First-principles data

* Cd3MnS4 (P-43m), (331) surface: r2SCAN meta-GGA (remark: may be polar) surface energy 0.6 J/m2
* Ca₂ZrTiGe₂O₁₀ (P1̄): HSE06 hybrid DFT calculated band gap 4.9 eV
* BiPd₃O₆ (Cmmm): r2SCAN meta-GGA shear modulus 59 GPa, Young's modulus 160 GPa
* beta-Ga₂O₃ (C2/m): r2SCAN meta-GGA volume 10 Å³/atom; vs observed: volume = 10.44 Å³/atom (273 K, diffraction)
* rhombohedral Sb₂Te₃, start: HSE06: G0W0 from HSE06 with spin-orbit coupling margin of the class by G0W0 0.15 eV, inversion energy by G0W0 (negative if inverted) -0.15 eV
* Th₃Pd₂Si₄ (C2/m): the RPA on the volume (on r²SCAN's orbitals) volume by the RPA 20.75 Å³ per atom
* Zr4CoN2 (Cmcm): r2SCAN meta-GGA (remark: the magnetic order is undecided) net moment 0.0 μB/atom
* Cs₂Li₂GeO₄ (Ibam): r2SCAN meta-GGA net moment 0.0 μB/atom
* V₂C (P3̄m1): r2SCAN meta-GGA energy of formation -0.6 eV/atom; vs observed: V2C (β, hexagonal, P63/mmc): formation enthalpy = -147.4 kJ/mol (298 K)
* Sn₅S₆(100) surface (C2/m): r²SCAN+rVV10 surface energy 0.2 J/m2
* Ba₃SrO₄ (Pm3̄m): r2SCAN meta-GGA shear modulus 41 GPa, Young's modulus 105 GPa
* BiCrTeO₆(101̄3) surface (P3̄1c): r2SCAN meta-GGA surface energy 1.0 J/m2
* CaBeSbH (P3m1): derived from diffusion Monte Carlo on cohesion (with LDA's fixed nodes) and from the RPA on formation and cohesion (on r²SCAN's orbitals) shortfall of the RPA's cohesive energy 0.05 eV per atom
* BaCdPF (P4/nmm), light: 620, lifetime: 1, gap: HSE06, bands: semilocal: HSE06, with r²SCAN's spin-orbit correction calculated band gap in the cell 1.85 eV
* Y₂Se₃ (Fddd): r2SCAN meta-GGA volume 29 Å³/atom
* pyrochlore Bi₂Ru₂O₇, double counting: following, bands: pbesol, kelvin: 600: PBEsol+DMFT at 600 K with no U on the anions, paramagnetic paramagnet's gap by DMFT 0.0 eV, paramagnet's largest lasting local moment along one axis by DMFT 0.22 μB, largest instantaneous local moment along one axis by DMFT 1.56 μB
* Sc₃RuC₄ (Immm): r2SCAN meta-GGA energy of formation -0.6 eV/atom
* Fe₂B₇ (Pbam): r2SCAN meta-GGA (remark: the magnetic order is undecided) largest atomic moment 1.25 μB, magnetisation 0.00 T, size of the spin polarisation at Fermi level 0.00 %, lead of parallel spins over the best other order -27 meV per magnetic atom
* Ag3Ga(PO4)2 (C2/m): r2SCAN meta-GGA energy of formation -1.7 eV/atom
* Sc₂GeTe₄ (C2/m): r²SCAN+rVV10 net moment 0.0 μB/atom
* SrS₂ (I4/mcm): diffusion Monte Carlo on cohesion (with LDA's fixed nodes, against r²SCAN+rVV10) correction by diffusion Monte Carlo to the cohesive energy -0.21 eV per atom
* S (R3̄): HSE06 hybrid DFT calculated band gap 2.9 eV; vs observed: S (native sulfur, Fddd): band gap = 2.6 eV (approximate)
* Gd2CoOs3Ge4 (P-4m2): PBEsol+DMFT at 600 K with a fixed double counting magnetic ions' share of the states at the poorer edge of the gap by DMFT, taken as 0 if there is no gap or a wide band sets it 0.00 %
* Mg3Rh4Pb (R-3m), (11-20) surface: r2SCAN meta-GGA work function 4.3 eV